{"compound": "hexagonal PbGeSe2", "space_group": "P-6m2, no. 187", "system": "constrained to the CdGeSe2 lattice", "method": "rVV10", "density of states within about 0.2 eV of the Fermi energy [states/eV per atom]": 0.433}
{"compound": "hexagonal NbMoS4", "space_group": "P-6m2, no. 187", "system": "uniaxial strain ε = -0.75% along [11-20]", "method": "GFN1-xTB (tight binding)", "density of states within about 0.2 eV of the Fermi energy [states/eV per atom]": 0.737, "E(ε) − E(0) [meV atom⁻¹]": 0.303, "uniaxial stress (tension positive) [GPa]": -0.879}
{"compound": "Sc3MoN", "space_group": "Pm-3m", "method": "WC", "density of states within about 0.2 eV of the Fermi energy [states/eV per atom]": 1.026}
{"compound": "orthorhombic ordered Zr0.5Ti0.5Ge", "space_group": "Pmma, no. 51", "system": "shear strain of +3% between the [010] and [001] directions", "method": "DFT (PBE)", "density of states within about 0.2 eV of the Fermi energy [states/eV per atom]": 0.488, "E(ε) − E(0) [meV atom⁻¹]": 1.413, "τ_shear [GPa]": 0.791}
{"compound": "alpha-BiFeO3", "system": "-3% biaxial (10-10) strain at constant perpendicular cell length", "method": "DFT (PBE)", "remark": "not the ground state", "density of states within about 0.2 eV of the Fermi energy [states/eV per atom]": 0.623, "spin polarization near the Fermi level [%]": -59.71, "largest on-site spin moment [μB]": 2.905, "E(ε) − E(0) [meV atom⁻¹]": 12.77, "mean in-plane stress (negative in compression) [GPa]": -5.560, "experiment": "unstrained BiFeO3 (R3c): ordered moment 3.75 μB (for Fe)"}
{"compound": "Zr2WTiSe8", "system": "two-dimensional structure", "method": "rSCAN", "remark": "doubtful: the average over energy may be far from the value at the Fermi level itself, and can even change the other way", "density of states within about 0.2 eV of the Fermi energy [states/eV per atom]": 0.508}
{"compound": "tetragonal ordered Sr0.5Ca0.5NbO3", "space_group": "P4/mmm, no. 123", "method": "DFT (PBE)", "density of states within about 0.2 eV of the Fermi energy [states/eV per atom]": 0.257}
{"compound": "L10 NiFe", "space_group": "P4/mmm", "system": "-0.75% uniaxial strain along [001]", "method": "DFT-LDA", "density of states within about 0.2 eV of the Fermi energy [states/eV per atom]": 0.701, "mean magnitude of the group velocity on the Fermi surface [10⁵ m/s]": 4.064, "spin polarization near the Fermi level [%]": -34.99, "largest on-site spin moment [μB]": 2.559, "experiment": "unstrained NiFe (alloy, Fm-3m): ordered moment 2.6 μB (for Fe, neutron diffuse scattering)"}